First-principles data

hcp Ti / PET-OMat-S (machine-learned potential) / volume 17.3 Å³/atom [observed: volume = 17.64 Å³/atom (diffraction)]
Cd5SSe2Te2 (R3m, #160), +1% uniaxial strain along [0001] / r²SCAN / computed smallest direct gap 0.421 eV
delafossite YCuO2 (R-3m, #166), +1% uniaxial strain along [0001] / GW (G0W0 from PBE) / computed band gap 3.75 eV [observed: unstrained YCuO2 (phase not stated): optical gap = 3.5 eV]
CdHgZn2S4 (P3m1, #156) / GGA-PBEsol / lowest optical phonon at the zone centre (negative if imaginary) 29.34 cm⁻¹
MgZn3O4 (P3m1, #156), -1.2% biaxial strain in the (11-20) plane / rigid-ion Morse (force field) (remark: without LO-TO splitting) / highest zone-center phonon 681 cm-1
InGaSe2, sheet / LDA (remark: doubtful) / electron affinity 4.54 eV
PtPd5Ge2Si (Pm, #6), +2% uniaxial strain along [100] / PET-OMat-S (machine-learned potential) / volume 15.2 Å³/atom
LaCu2 (P6/mmm, #191) / PBE+SOC / density of states within about 0.2 eV of the Fermi level 0.613 states/eV per atom / mean Fermi velocity 5.354 10⁵ m/s
ZrNbRu2Si2 (Pm), at 8 GPa / vdW-DF-C09 / density of states within about 0.4 eV of the Fermi level 0.609 states/eV per atom
Ag2InSb (P4/mmm) / GGA-PBEsol / volume 20.7 Å³/atom
Zn2SSe (R3m, #160), +1.2% uniaxial strain along [0001] / GGA-PBEsol / computed band gap 1.35 eV
Al3P2As (I-4m2) / PET-OMAD-S (machine-learned potential) / bulk modulus 78 GPa
Ba2Sc4HfZrO12 (Pm) / BLYP / electron effective mass 1.51 m_e
LiHTa2O6 (R3), at 20 GPa / r²SCAN / volume 8.8 Å³/atom
TiSSe, sheet / HSEsol (remark: doubtful: this k-mesh is coarse for a metal) / work function 5.30 eV
NbWCN (Pmm2, #25), -3% biaxial strain in the (010) plane / r²SCAN / volume 10.3 Å³/atom